compound & space group & case & method & remark & calculated band gap [eV] & experiment \\
\hline
cubic HfTaW4 & F-43m, #216 & lattice parameters set to HfZrW4 values & GGA-PBEsol & - & 0.00 & - \\
orthorhombic As3AlB2N6 & Amm2, #38 & - & vdW-DF & - & 0.00 & - \\
rhombohedral InGa6As7 & R3m, #160 & - & GGA-PBE & doubtful: so small a gap may close between the k-points & 0.02 & - \\
ZrTe2I2 & - & ultrathin sheet, lattice parameters set to ThTe2I2 values & GGA-PBEsol & - & 0.85 & - \\
trigonal Te & - & uniaxially strained by +1.6% along [1-100] & GGA-PBEsol & doubtful: the gap is so narrow that the bands may be crossed or inverted & 0.02 & unstrained Te (P3121): band gap = 0.33 eV (298 K) \\
monoclinic ScGaAl2N4 & Pm, #6 & -1.6% biaxial strain parallel to (001) & LDA & - & 3.21 & - \\
rock-salt VN & Fm-3m & - & optB86b-vdW & - & 0.00 & band gap = 0 eV (NaCl type, a metal, no gap) \\
hexagonal KSrCO3F & P-6m2, #187 & +1.5% uniaxial deformation along [0001], cell otherwise fixed & r²SCAN & - & 4.67 & unstrained KSrCO3F (P-6m2): optical gap = 6.36 eV (single crystal, UV transmission cut-off wavelength) \\